With AM05, we obtain for perovskite samarium chromite a V/N of 11.0 Å³/atom. Measurements on SmCrO3 (Pm-3m) find a volume of 11.50 Å³/atom (diffraction).

Calculations on Ag4V2O7 (Pbca) with revPBE (remark: it relaxed far from the starting structure) yield a V/N of 19.8 Å³/atom.

With SCAN, we obtain for fluorite-type mercuric fluoride a V/N of 14.1 Å³/atom. Experiment gives HgF2 (Fm-3m) a volume of 14.17 Å³/atom (diffraction).

Calculations on Cu2O(SO4) (C2/m) with revPBE yield a V/N of 13.2 Å³/atom. Experimentally, Cu2O(SO4) (C2/m) has a volume of 11.94 Å³/atom (diffraction).

With BEEF-vdW, we obtain for half-Heusler NiSbTi a V/N of 17.8 Å³/atom. In experiments on it, the volume is 16.87 Å³/atom (diffraction).

Calculations on uranium tetraboride (#127) with vdW-DF2 yield a V/N of 10.4 Å³/atom. Measurements on it find a volume of 9.96 Å³/atom (diffraction).

Calculations on pyrite-type silicon diphosphide with r²SCAN-L yield a V/N of 15.7 Å³/atom. When SiP2 (Pa-3) is measured, the volume is 15.36 Å³/atom (diffraction).

Calculations on galena (lead sulfide) with LAK yield a V/N of 28.4 Å³/atom. Experiment gives it a volume of 25.86 Å³/atom (120 K, diffraction).

Calculations on AlNi₂Ti (#225) with HSEsol yield a V/N of 12.2 Å³/atom.

Calculations on thallium vanadium sulfide (#217) with PBE+U yield a V/N of 28.4 Å³/atom. Measurements on it find a volume of 26.41 Å³/atom (diffraction).

Calculations on rhombohedral perovskite praseodymium aluminate with r²SCAN+D3 yield a V/N of 10.7 Å³/atom. In the lab, it shows a volume of 10.78 Å³/atom (diffraction).

With PBEsol, we obtain for marcasite iron ditelluride (#58) a V/N of 20.4 Å³/atom. In experiments on FeTe2 (Pnnm), the volume is 21.44 Å³/atom (diffraction).

With RPBE, we obtain for BaCu₂GeS₄ (#152) a V/N of 23.1 Å³/atom. When BaCu2GeS4 (P31) is measured, the volume is 21.65 Å³/atom (diffraction).

With PET-OMat (a learned potential that was trained on PBE), at its own relaxed structure and not DFT's, we obtain for Pb₃Y₅ (#193) a V/N of 29.6 Å³/atom.

With r2SCAN, we obtain for Cs2PdSe8 (I41/acd) a V/N of 34.6 Å³/atom.

With r²SCAN0, we obtain for wurtzite cadmium sulfide (#186) a V/N of 25.1 Å³/atom. Measurements on CdS (P63mc) find a volume of 25.12 Å³/atom (diffraction).

Calculations on hcp dysprosium with revPBE yield a V/N of 33.0 Å³/atom. Measurements on it find a volume of 31.52 Å³/atom (diffraction).

With r²SCAN-L, we obtain for CrCl3 (C2/m) a V/N of 23.1 Å³/atom. When CrCl3 (P3212) is measured, the volume is 22.60 Å³/atom (diffraction).

With r²SCAN-L, we obtain for CsCl-type CsAu (Pm-3m) a V/N of 39.6 Å³/atom. Experiment gives CsAu (Pm-3m) a volume of 38.71 Å³/atom (diffraction).

Calculations on fluorite calcium fluoride with BEEF-vdW yield a V/N of 14.3 Å³/atom. When CaF2 (Fm-3m) is measured, the volume is 13.59 Å³/atom (298 K, diffraction).

With PBEsol, we obtain for orthorhombic silicon diselenide a V/N of 28.6 Å³/atom. When it is measured, the volume is 28.25 Å³/atom (diffraction).

With optB86b-vdW, we obtain for Ga₃Nb₅ (#140) a V/N of 16.7 Å³/atom. In experiments on it, the volume is 16.78 Å³/atom (diffraction).

Calculations on Tl4CdI6 (P4/mnc) with rev-vdW-DF2 yield a V/N of 37.0 Å³/atom. When Tl4CdI6 (P4/mnc) is measured, the volume is 37.16 Å³/atom (293 K, diffraction).

Calculations on AsK₃Se₁₁Ta₂ (#9) with r2SCAN yield a V/N of 28.9 Å³/atom. In the lab, AsK3Se11Ta2 (Cc) shows a volume of 27.78 Å³/atom (diffraction).